First-principles data

| formula | space group | system | theory | remark | result | lab value |
|---|---|---|---|---|---|---|
| ZnNiF4 | I-4, tetragonal | - | hybrid DFT (HSE06) | - | magnetic moment 0.33 μB per atom | - |
| Ag2Cu2MgSr | P-3m1, trigonal | - | HSE12s | - | density of states within about 0.2 eV of the Fermi level 0.333 states/eV per atom | - |
| AgSn4 | Ccce | - | hybrid DFT (HSE06) | - | density of states within about 0.4 eV of the Fermi level 0.406 states/eV per atom; highest zone-centre vibration of the computed cell 142.8 cm⁻¹ | - |
| Pt4Co | I4/mmm, tetragonal | - | PBEsol+DMFT | - | calculated band gap 0.00 eV | - |
| CrAl3Ga | R-3m | - | SevenNet-0 (machine-learned potential) | - | volume 17.8 Å³ per atom | - |
| Al | Pm-3n, cubic | - | DFT (PBEsol) | - | calculated band gap 0.00 eV | Al (phase not stated): band gap 0 eV (a metal, no gap) |
| Sn4PbMgSe3S3 | P2/m, monoclinic | - | DFT (r2SCAN) | doubtful: the cell and its end members may not have kept one structure | energy of mixing from MgPbSn4Se6 and MgPbSn4S6 in the P2/m structure 6.098 meV/atom | - |
| HgHBr | P1, triclinic | on the lattice of HgHI | HSE06+D3(BJ) | without LO-TO splitting | highest zone-center phonon 4334 cm⁻¹ | - |
| HgZnSi2O6 | R3, rhombohedral | - | HSE12+SOC | - | calculated band gap 4.31 eV | - |
| Zn2HgMgSe4 | P-4m2, tetragonal | -1.5% biaxial strain in the (001) plane | PBEsol+D3(BJ) | - | energy relative to the unstrained cell 1.965 meV/atom; mean in-plane stress, positive in tension -0.877 GPa | - |
| Al6GaSb7 | I-4m2, tetragonal | - | r2SCAN+rVV10 | - | electron effective mass 0.23 electron masses | - |
| Zn2Mg3O5 | C2/m, monoclinic | +1.5% biaxial strain in the (010) plane | MACE-MPA-0 (machine-learned potential) | without LO-TO splitting | highest zone-center phonon 511 cm⁻¹ | - |
| MgThI2Br4 | C2/m | - | BEEF-vdW | - | volume 42.3 Å³ per atom | - |
| AlIn2As3 | P3m1, trigonal | - | hybrid DFT (HSE06) | - | calculated band gap 0.99 eV | - |
| Mg7Sn | Fm-3m | - | DFT (r2SCAN) | - | formation energy -0.03 eV per atom | - |
| AlGa2BP4 | R3m, rhombohedral | -0.75% biaxial strain in the (11-20) plane | DFT (PBEsol) | - | lowest optical phonon at the zone centre (negative if imaginary) 67.27 cm⁻¹ | - |
| CsNaS | P63/mmc | - | DFT (PBEsol) | - | elastic constant C33 25.03 GPa; elastic constant C44 13.44 GPa; Poisson's ratio (Hill average) 0.247; longitudinal speed of sound in a polycrystal 3.405 km/s; transverse speed of sound in a polycrystal 1.973 km/s; elastic Debye temperature 206.9 K | - |
| YRbS2 | P-3m1, trigonal | on the lattice of RbScS2 | DFT (r2SCAN) | - | calculated band gap 2.47 eV | YRbS2 (R-3m): band gap 4.04 eV (doped, band edge in photoluminescence excitation) |
| In3P2Sb | P-4m2, tetragonal | - | DFT (r2SCAN) | - | lowest optical phonon at the zone centre (negative if imaginary) 32.63 cm⁻¹ | - |
| AgPt5 | Cmmm, orthorhombic | on the lattice of Pt5Cu | DFT (r2SCAN) | - | lowest optical phonon at the zone centre (negative if imaginary) 110.7 cm⁻¹ | - |
| La4NiGa3 | Pmm2 | - | DFT (PBEsol) | - | volume 25.2 Å³ per atom | - |
| TaLuN2 | P63/mmc, hexagonal | - | hybrid DFT (HSE06) | without LO-TO splitting | highest zone-center phonon 696 cm⁻¹ | - |
| NiIrBa2O6 | Fm-3m, cubic | +3% biaxial strain in the (001) plane | hybrid DFT (HSE06) | - | volume 13.4 Å³ per atom | - |
| PtFrF6 | R-3m, rhombohedral | +2% biaxial strain in the (0001) plane | PET-MAD-S 1.6 (machine-learned potential) | doubtful: it relaxed to a cell whose proportions differ from the given one's by over 8% | volume 19.0 Å³ per atom | - |